Simulation summary

When YCuSnS3 (Ama2) is calculated with HSEsol, the calculated maximum bandgap in the neighbourhood of the Fermi energy is 1.986 eV and the calculated HOMO-LUMO energy gap ΔEHL is 1.986 eV.
When Ge2Bi2Se5 (Cm, monoclinic) is calculated with PET-OMAD-S (machine-learned potential), the formation energy per atom is -0.3 eV per atom.
We ran r2SCAN on Pt12NbTi3 (P4/mmm, tetragonal) and found that its average DOS within approximately ±0.4 eV of the Fermi level is 0.925 states/eV per atom.
We ran PBEsol on neutral Vac_Hg (site 1 of 2) in Zn2HgS3 (R3, rhombohedral) (24 atoms per supercell, pure elements as reference) and found that its formation energy E_f is 2.6 eV.
We ran PBEsol on the (0 0 1) surface of tetragonal yttrium niobate (8.2 Å thin film) and found that its E_vac − E_CBM is 3.6 eV.
When the (11-20) surface of InCa3O (P63/mmc, hexagonal) (13.7 Å thin film) is calculated with r2SCAN, the electron work function is 3.4 eV.
When In substituting for Pd (next to 4 Al and 8 Pd) in TaPd6Al (P4/mmm) (1 in 24) is calculated with rev-vdW-DF2 (remark: doubtful: it includes the strain energy of another functional's geometry), the substitutional energy is 1.1 eV.
When WMoS3Se (Pm) is calculated with PBE0@PBE, the calculated lowest direct bandgap is 2.707 eV.
When neutral Mn_Hg in MnHgO3 (R-3, rhombohedral) (30 atoms/cell) is calculated with PBEsol, the calculated maximum bandgap in the neighbourhood of the Fermi energy is 0.401 eV and the calculated HOMO-LUMO energy gap ΔEHL is 0.401 eV.
When chalcopyrite zinc tin antimonide is calculated with WC, the C44 is 29.14 GPa, the Voigt-Reuss-Hill Poisson ratio ν_VRH is 0.295, the longitudinal wave speed cL in a polycrystal is 3.753 km/s, the transverse sound velocity vt of the polycrystalline aggregate is 2.023 km/s and the elastic Debye temperature θD is 211.9 K. In the lab, it shows a longitudinal speed of sound of 4.03 km/s (corrected for porosity, at room temperature, by ultrasonic pulse echo, on a sintered polycrystal of 85% density), a transverse speed of sound of 2.302 km/s (polycrystal, 295 K, ultrasonic pulse echo) and a Debye temperature of 243 K (polycrystal, from elastic constants, from pulse-echo speeds of sound extrapolated to zero porosity).
When the (11-20) surface of In2Ag3Au3 (P3m1, trigonal) (4.4 Å thin film) is calculated with HSE06 (remark: doubtful: it includes the strain energy of another functional's geometry), the surface energy per unit area is 0.7 J m⁻².
When the (001) surface of KLiCu2Cl4 (I222) (16.0 Å film) is calculated with HSE06, the E_vac − E_CBM is 2.4 eV.
When Ti_Sc in ScSrSb (P4/nmm, tetragonal) (1/8 substitution) is calculated with PBEsol, the average DOS within approximately ±0.4 eV of the Fermi level is 1.032 states/eV per atom.
We ran r2SCAN on FeN2 (Pnnm) (remark: doubtful: it relaxed to a cell whose proportions differ from the given one's by over 8%) and found that its bulk elastic modulus is 222 GPa. Experiment gives it a bulk modulus of 344 GPa (powder X-ray diffraction in a diamond anvil cell).
We ran LDA on the (1 0 0) surface of GaScY (P4/nmm, tetragonal) (8.5 Å thin film) and found that its average DOS within approximately ±0.2 eV of the Fermi level is 1.421 states/eV per atom.
We ran HSE06 on neutral Ca_Ga (4-fold site) in AlGa2Ca (Pnma, orthorhombic) (32 atoms/cell) and found that its average DOS within approximately ±0.4 eV of the Fermi level is 0.209 states/eV per atom.
We ran r2SCAN on Te_I (1-fold site) in Tl2AgI3 (R-3, rhombohedral) (1/18 substitution) and found that its cell parameter a is 10.54 Å, its cell length c is 20.06 Å, its d_avg (doped site to nearest atom) is 2.683 Å and its relative change in mean atomic volume is -0.942 %.
When Pb_Ag in SnMnAg2S4 (I-42m, tetragonal) (1/8 substitution) is calculated with r2SCAN, the cell parameter a is 5.651 Å, the cell length c is 12.15 Å, the average nearest-neighbor distance at the 4-coordinate dopant site is 2.811 Å and the relative change in mean atomic volume is 2.826 %.
When ZrNb2WN4 (P3m1) is calculated with optB88-vdW, the average DOS within approximately ±0.4 eV of the Fermi level is 0.315 states/eV per atom.
We ran r2SCAN on a (110) film of WMoGe4 (about 9 Å thick) and found that its electron work function is 4.4 eV.
When Pt_Ru in AgCoRuNb (Pmmm, orthorhombic) (dopant: Pt, 12.5%) is calculated with PBEsol (remark: doubtful: the average over energy may be far from the value at the Fermi level itself, and can even change the other way), the spin polarization near the Fermi level is -37.53 %.
When the (1 1 0) surface of Ir5MoTi4 (P4/mmm, tetragonal) (8.1 Å thin film) is calculated with r2SCAN+SOC, the average DOS within approximately ±0.2 eV of the Fermi level is 0.794 states/eV per atom.
When a (101)-cut slab of Ru3TaGe2 (thickness: approx. 11 Å, indexing: ordered cell, substitution: Ni for outermost Ru) is calculated with HSE06, the average DOS within approximately ±0.2 eV of the Fermi level is 0.358 states/eV per atom.
When a neutral Ba vacancy in Ba2Ag4SbAs3 (P-4m2) (30-atom cell, from the pure elements) is calculated with r2SCAN+D3(BJ)-ATM (remark: doubtful: it includes the strain energy of another functional's geometry), the formation energy E_f is 4.7 eV.
When Ga substituting for Ge (site 2 of 4) in SnGe5 (C2221) (1 in 20) is calculated with r2SCAN, the substitutional energy is 0.0 eV.
When the (1 0 0) surface of TaZr2Ge2 (P4/mbm, tetragonal) (3.5 Å thin film) is calculated with r2SCAN, the surface energy per unit area is 2.4 J m⁻².
We ran PET-OMAD-S (machine-learned potential) on Ti2TaGe6 (C222) (remark: without LO-TO splitting) and found that its maximum zone-center phonon frequency (no LO-TO splitting) is 284 cm⁻¹.
When B substituting for C (site 3 of 3) in AgC4N3 (Ima2) (1 in 32) is calculated with DD-RSH-CAM, the calculated maximum bandgap in the neighbourhood of the Fermi energy is 3.938 eV, the calculated HOMO-LUMO energy gap ΔEHL is 2.172 eV, the total spin moment per cell is 1 μ_B and the largest on-site spin moment is 0.242 μ_B.
When the (1 0 0) surface of magnesium selenate (I-4, tetragonal) (8.1 Å thin film) is calculated with HSE06, the ionization potential (IP) is 10.1 eV.
When Ga4CoRu2Sc (R-3m, rhombohedral) is calculated with PET-OMat-S (machine-learned potential), the C44 is 52.59 GPa, the Voigt-Reuss-Hill Poisson ratio ν_VRH is 0.360, the longitudinal wave speed cL in a polycrystal is 4.736 km/s, the transverse sound velocity vt of the polycrystalline aggregate is 2.212 km/s and the elastic Debye temperature θD is 303.9 K.
When BiSb3As4Se4 (Cm, monoclinic) is calculated with r2SCAN+D3(BJ), the volume per atom is 27 Å³ per atom.
When Ru5V4Sc (P4/mmm, tetragonal) is calculated with PBEsol, the average DOS within approximately ±0.2 eV of the Fermi level is 1.167 states/eV per atom.